With r²SCAN+U, we obtain for Co3(C2O4)(SeO3)2 in C2/m a calculated min. direct gap of 2.73 eV. Calculations on CaAg2MgF6 in P21/c with r²SCAN yield a calculated min. direct gap of 2.88 eV. Calculations on GaTeCl in Pnnm with r²SCAN+rVV10 yield a calculated min. direct gap of 2.69 eV and a calculated band gap with SOC of 2.37 eV. With r²SCAN, we obtain for Na2O2 in P-62m a calculated min. direct gap of 2.94 eV. Calculations on Na2CdSnS4 in I-4 with r²SCAN+rVV10 yield a calculated min. direct gap of 2.37 eV and a calculated band gap with SOC of 2.37 eV. Calculations on TaO(PO4) in Pnma with r²SCAN yield a calculated min. direct gap of 3.56 eV and a calculated band gap with SOC of 3.50 eV. With r²SCAN, we obtain for CuZnP2O7 in C2 a calculated min. direct gap of 1.50 eV. Calculations on LaSb3O9 in Cmcm with r²SCAN yield a calculated min. direct gap of 2.45 eV and a calculated band gap with SOC of 2.46 eV. With r²SCAN, we obtain for NaLaCdF6 in P3 a calculated min. direct gap of 6.01 eV. Calculations on SrNb2O4 in Pbcm with r²SCAN yield a calculated min. direct gap of 1.66 eV. Calculations on Ba2O(SO4) in C2/m with r²SCAN yield a calculated min. direct gap of 4.03 eV. With r²SCAN+rVV10, we obtain for K2GeAs2 in Ibam a calculated min. direct gap of 1.17 eV. Calculations on Sr2InTaO6 in Fm-3m with r²SCAN yield a calculated min. direct gap of 4.90 eV and a calculated band gap with SOC of 4.79 eV. Measurements on Sr2InTaO6 (P21/c) find a band gap of 3.84 eV (powder, diffuse reflectance). Calculations on layered perovskite Rb2MgF4 with r²SCAN yield a calculated min. direct gap of 7.46 eV. With r²SCAN, we obtain for NdCrS3 in Pnma (remark: 4f levels left out) a calculated min. direct gap of 0.61 eV. Calculations on CoCr2Se4 in C2/m with r²SCAN yield a calculated min. direct gap of 0.63 eV.